Computed values

| formula | space group | system | theory | remark | result | experiment |
|---|---|---|---|---|---|---|
| C9H6CrO3 | P21/m | - | TASK | - | electron effective mass m* 3.84 m_e | - |
| Ba2RhPdSn4 | Amm2 | - | BEEF-vdW | - | average volume per atom 28.1 Å³ per atom | - |
| K2PdF3Cl | Amm2 | - | r²SCAN | - | optical absorption threshold at 10 per micron 4.540 eV; 589 nm reflectivity 7.388 %; index of refraction at 589 nm 1.746; extinction coefficient k at 589 nm 0.013; extinction coefficient k at 193 nm 1.372 | - |
| CsMnRuO6 | P-31m | - | GGA-PBEsol | - | near-Fermi-level density of states (DOS, window half-width ≈ 0.4 eV) 0.416 states/eV per atom; spin polarization near EF 17.47 %; highest spin magnetic moment among all atomic sites 1.498 μ_B | - |
| C28H14Cl2N4 | P-1 | - | rVV10 | - | lowest zone-centre optic mode frequency (negative when imaginary) 51.30 1/cm | - |
| MnCo2PtNi4 | P4/mmm | - | r²SCAN | - | average volume per atom 11.7 Å³ per atom | - |
| RbReF6 | R-3m | - | optB86b-vdW | doubtful: the average over energy may be far from the value at the Fermi level itself, and can even change the other way | near-Fermi-level density of states (DOS, window half-width ≈ 0.2 eV) 0.982 states/eV per atom | - |
| CdAlH5 | Immm | - | GGA-PBEsol | - | average volume per atom 10.5 Å³ per atom | - |
| SrAuBi | R3m | - | PET-MAD-S 1.6 (machine-learned potential) | - | average volume per atom 31.0 Å³ per atom | SrAuBi (P63/mmc): volume = 28.80 Å³/atom (diffraction) |
| AsAl3N2P2 | P3m1 | - | r²SCAN | - | E_form -0.55 eV/atom | - |
| FeCo3Ni4 | Immm | keeping the FePt3Ni4 lattice | r²SCAN | - | near-Fermi-level density of states (DOS, window half-width ≈ 0.2 eV) 0.945 states/eV per atom; spin polarization near EF -68.18 %; highest spin magnetic moment among all atomic sites 3.144 μ_B | - |
| C2H6N10O2 | P-1 | pressure: 1.5 GPa | evGW0@r2SCAN | - | calculated direct band gap 6.033 eV | - |
| ScGaGe | Cmcm | - | HSE | - | average volume per atom 18.2 Å³ per atom | - |
| Ca2LaIn9 | P4/mmm | - | r2SCAN+SOC | - | near-Fermi-level density of states (DOS, window half-width ≈ 0.4 eV) 0.473 states/eV per atom | - |
| cesium manganese bromide (CsMnBr3) | P63/mmc | -1% (0001) biaxial strain | PBEsol+U | not the ground state | average volume per atom 31.7 Å³ per atom | unstrained CsMnBr3 (P63/mmc): volume = 32.76 Å³/atom (diffraction) |
| ScMnFe2C | P4/mmm | - | OFR2 | - | net spin moment 0.80 μB/atom | - |